portlandite (Ca(OH)2) by revTPSS => bulk modulus 29 GPa; vs experiment: bulk modulus 39.6 GPa (trigonal portlandite (brucite group), single crystal, Brillouin spectroscopy)
Hf2SnC MAX phase in P63/mmc, No. 194 by optB88-vdW => elastic constant C33 254 GPa, elastic constant C44 95.9 GPa, elastic constant C66 86.6 GPa
Sc3CrO6 in R-3, No. 148 by DFT-PBEsol (remark: the highest polar mode's) => TO phonon at Γ 616 cm⁻¹
PbTaSe2 in P-6m2, No. 187 by rev-vdW-DF2 => net moment 0.00 μB/atom
MoSi2-type OsAl2 by revPBE+D3 => energy of formation -0.60 eV/atom
Sr3Cu2Sc2O5S2 in I4/mmm, No. 139 by MS2 => lattice constant a 4.060 Å, lattice constant c 25.884 Å; vs experiment: a = 4.07, c = 26.02 Å (powder X-ray diffraction)
CdI2-type VCl2 in P-3m1, No. 164 by PBE+D3 => calculated least direct gap 1.52 eV
GdAlO3 perovskite in Pnma, No. 62 by r2SCANh => calculated band gap 6.60 eV; vs experiment: optical gap 7.08 eV (host exciton energy)
KSbSe2 in P-1, No. 2 by AM05 => volume 33.5 Å³/atom; vs experiment: volume 30.48 Å³/atom (diffraction)
Nd4InSbS9 in P43212, No. 96 by r2SCAN+D3 => energy of formation -1.82 eV/atom
Ba(IO3)2·H2O in C2/c, No. 15 by HSE06, corrected for spin-orbit coupling => calculated least direct gap 5.35 eV
orthorhombic OsB2 in Pmmn by BEEF-vdW => energy of formation -0.20 eV/atom
Na2ZnGe2S6 in Cc, No. 9 by r2SCAN+D4 => lattice constant a 7.227 Å, lattice constant b 12.322 Å, lattice constant c 11.455 Å, cell angle β 100.10 degrees
orthorhombic PdS2 in Pbca, No. 61 by DFT-PBE => volume 22.5 Å³/atom; vs experiment: volume 18.99 Å³/atom (diffraction)
tetragonal CeVO4 in I41/amd, No. 141 by DFT-PBEsol => volume 14.1 Å³/atom; vs experiment: volume 14.83 Å³/atom (diffraction)
hcp Zn by DFT-HSE06 (remark: the same as without the splitting, since it has no polar mode) => highest phonon at Γ with LO-TO splitting 129 cm⁻¹
sillenite Bi12GeO20 by DFT-PBE => elastic constant C33 103 GPa, elastic constant C44 21.3 GPa, elastic constant C66 21.3 GPa; vs experiment: C44 25.5 GPa (single crystal, constant electric field)
ThO2 in Fm-3m, No. 225 by BEEF-vdW, with its ensemble's spread => energy of formation -3.92 eV/atom; vs experiment: formation enthalpy -292.6 kcal/mol (cubic)
triclinic CuWO4 by PBE+U => bulk modulus 78 GPa; vs experiment: bulk modulus 139 GPa (triclinic cuproscheelite, high-pressure powder x-ray diffraction)
Co2SiO4 in Pnma, No. 62 by vdW-DF2 => volume 11.3 Å³/atom; vs experiment: volume 10.62 Å³/atom (diffraction)
Na2Mg(CO3)2 in R-3 by r2SCAN+rVV10 => bulk modulus 81 GPa; vs experiment: bulk modulus 68.6 GPa (single crystal, synchrotron single-crystal XRD in a diamond-anvil cell)
orthorhombic BiTaO4 by optB86b-vdW => volume 13.9 Å³/atom; vs experiment: volume 13.72 Å³/atom (diffraction)
Bi2O2Se in I4/mmm, No. 139 by vdW-DF3-opt2 => volume 18.7 Å³/atom; vs experiment: volume 18.49 Å³/atom (diffraction)
corundum-type Rh2O3 by vdW-DF2 => energy of formation -0.99 eV/atom; vs experiment: Rh2O3 (phase not stated): formation enthalpy -383 kJ/mol (298 K)